* K₂O₅Si₂ (Pccn, orthorhombic): DFT-r2SCAN cell volume per atom 16.2 Å3/atom [experiment: K2O5Si2 (Cc): volume = 15.15 Å³/atom (150 K, diffraction)]
* CsK₂Se₄Ta (Ama2, orthorhombic): r²SCAN+rVV10 cell volume per atom 36.3 Å3/atom
* GaHfSe₃ (C2/m, monoclinic): r²SCAN+rVV10 cell volume per atom 25.8 Å3/atom
* LaTe₂Tl (R-3m, rhombohedral): DFT-r2SCAN cell volume per atom 38.3 Å3/atom
* AlMn₂N₃ (P3m1, trigonal): r²SCAN+rVV10 cell volume per atom 10.6 Å3/atom
* LiPtZn₂ (Fm-3m, cubic): r²SCAN+rVV10 cell volume per atom 13.6 Å3/atom
* Cl₂NbS₂ (C2/m, monoclinic): optB86b-vdW cell volume per atom 21.6 Å3/atom [experiment: volume = 21.75 Å³/atom (diffraction)]
* AlLa₁₇Si₁₈Zn₁₇Zr (Pmm2, orthorhombic): DFT-r2SCAN cell volume per atom 22.3 Å3/atom